Calculated properties

compound, space group, system, method, remark, result, lab value
MgZnSn4O10, Amm2, -, MACE-MPA-0 (machine-learned potential), -, E_f -1.88 eV atom⁻¹, -
InSrRbP2, "P-4m2, tetragonal", -, PBE0@PBE, -, computed minimum direct band gap 1.977 eV, -
ordered ScGa0.5Al0.5O3, "R3, rhombohedral", -, rSCAN, doubtful: it includes the strain energy of another functional's geometry, E_f -3.24 eV atom⁻¹, -
Pd7Se2, P21/c, -, WC, -, N(E) within ~0.4 eV of EF 0.556 states/eV per atom, -
T′-La2PdO4, I4/mmm, -, r²SCAN, doubtful, N(E) within ~0.4 eV of EF 0.186 states/eV per atom, -
SnPbSr2O6, "Fm-3m, cubic", on the lattice of Sr2TiSnO6, HSE06, -, computed minimum direct band gap 2.629 eV, -
Ge2SSe, Pm, +1% biaxial strain in the (001) plane, r²SCAN+rVV10, -, a 4.533 angstrom; cell parameter along the b axis 7.492 angstrom; length of lattice vector c 10.76 angstrom; mass per unit volume 4.660 g/cm3; average distance from each atom to its closest neighbor 2.468 angstrom; d_min(S–first shell) 2.420 angstrom, -
WSe2 (tungsten diselenide), -, atomically thin sheet, PBEsol, -, E_vac − E_VBM 5.12 eV, -
ordered Sc0.5Ga0.5N, "P-4m2, tetragonal", +4.5% uniaxial strain along [100], GLLB-SC, -, reciprocal of the direction-averaged inverse hole effective mass 1.418 mₑ, -
ordered GaTe0.25Se0.5S0.25, "P3m1, trigonal", -1.5% biaxial strain in the (0001) plane, LDA, -, V/N 23.8 Å³ per atom, -
ZrW9, "P-6m2, hexagonal", -, PET-MAD-S 1.6 (machine-learned potential), -, E_f 0.60 eV atom⁻¹, -
In6P4AsSb, Cm, -, SevenNet-0 (machine-learned potential), -, V/N 28.4 Å³ per atom, -
BiSbTe3, R3m, -2.25% biaxial strain in the (0001) plane, vdW-DF-C09, without LO-TO splitting, highest Γ-point phonon frequency 170 cm^-1, "unstrained BiSbTe3 (alloy, R-3m): highest zone-centre phonon 155.5 cm⁻¹ (Raman)"
CdTe (cadmium telluride), "I4/mmm, tetragonal", -, LDA, -, total energy with respect to the NaCl-type structure 0.32 meV atom⁻¹, -
Al2CoW, "P4/mmm, tetragonal", -, PBE, -, V/N 13.5 Å³ per atom, -
Sn3SSe5, "P3m1, trigonal", -, PBE+D3(BJ), -, reciprocal of the direction-averaged inverse hole effective mass 0.581 mₑ, -
WTeReSe9, "P3m1, trigonal", -, PBEsol, -, mass per unit volume 6.777 g/cm3; average distance from each atom to its closest neighbor 2.477 angstrom; a 7.607 angstrom; length of lattice vector c 5.909 angstrom; mean bond length between the Se site and its 2 nearest neighbours 2.525 angstrom, -
Ir (iridium), -, -, LDA, -, V/N 13.9 Å³ per atom, volume 14.15 Å³/atom (diffraction)
NiCrAs, "P-62m, hexagonal", +6.75% shear strain between [11-20] and [1-100], CHGNet 0.3.0 (machine-learned potential), -, strain-induced change in total energy 4.211 meV atom⁻¹; shear stress 1.584 GPa, -
NbTaSe3, "P2_1/m, monoclinic", -, PBE, -, "a 6.650 angstrom; cell parameter along the b axis 3.434 angstrom; length of lattice vector c 9.263 angstrom; mass per unit volume 8.270 g/cm3; average distance from each atom to its closest neighbor 2.585 angstrom; ∠(a, c) of the conventional cell 104.2 °", -
orthorhombic tridymite (silica), "C222_1, orthorhombic", "+1.6% uniaxial strain along [100], other dimensions held", BKS (force field), -, frequency of the lowest Γ-point optical mode (negative values denote imaginary frequencies) 31.06 cm^-1, -
NbCr2Si6, C222, -1% biaxial strain in the (001) plane, PBE, -, a 4.563 angstrom; cell parameter along the b axis 7.804 angstrom; length of lattice vector c 6.458 angstrom; mass per unit volume 5.277 g/cm3; average distance from each atom to its closest neighbor 2.485 angstrom; d_min(Cr–first shell) 2.453 angstrom, -
ordered CsPbBr2.5I0.5, "Cmmm, orthorhombic", +1.6% biaxial strain in the (010) plane, PBEsol, -, longest I–neighbour distance in the first coordination sphere 3.117 angstrom; strain component in the direction normal to (010) -0.415 %, -
luzonite-type In0.75Ga0.25As, "P-43m, cubic", +3% biaxial strain in the (001) plane, PBEsol, -, V/N 27.4 Å³ per atom, -
VTiC2, "R-3m, rhombohedral", -, WC, -, N(E) within ~0.2 eV of EF 0.418 states/eV per atom; avg. Fermi velocity vF 4.080 10⁵ m/s, -
MnAgLa4O8, "Cmmm, orthorhombic", -, r²SCAN, -, net magnetization 0.00 Bohr magnetons per atom, -
ordered NbS0.25Se1.75, "P3m1, trigonal", -, GFN1-xTB (tight binding), -, N(E) within ~0.4 eV of EF 1.057 states/eV per atom, -
V2SiN, "P4/mmm, tetragonal", -, PBE, not the ground state, N(E) within ~0.2 eV of EF 0.944 states/eV per atom; avg. Fermi velocity vF 3.303 10⁵ m/s; spin polarization near the Fermi level 14.08 %; max. atomic spin moment ms 0.576 μ_B, -
NbMoGe2Si2, Pm, +1.5% biaxial strain in the (001) plane, r²SCAN, -, longest Mo–neighbour distance in the first coordination sphere 2.756 angstrom; strain component in the direction normal to (001) -0.647 %, -
B2NP, "R3m, rhombohedral", +1.6% uniaxial strain along [0001], rev-vdW-DF2, -, strain-induced change in total energy 3.972 meV atom⁻¹; stress along the uniaxial loading direction (positive for tension) 8.854 GPa, -
MoS2, -, "sheet, +1% uniaxial strain in its plane, at right angles to a shortest lattice vector", REBO (force field), -, "strain-induced change in total energy 1.266 meV atom⁻¹; in-plane uniaxial stress (+ tensile, − compressive) 1.401 N/m", -
GaIn2N3, "I4/mmm, tetragonal", -, PBE, doubtful: it includes the strain energy of another functional's geometry, E_f 0.28 eV atom⁻¹, -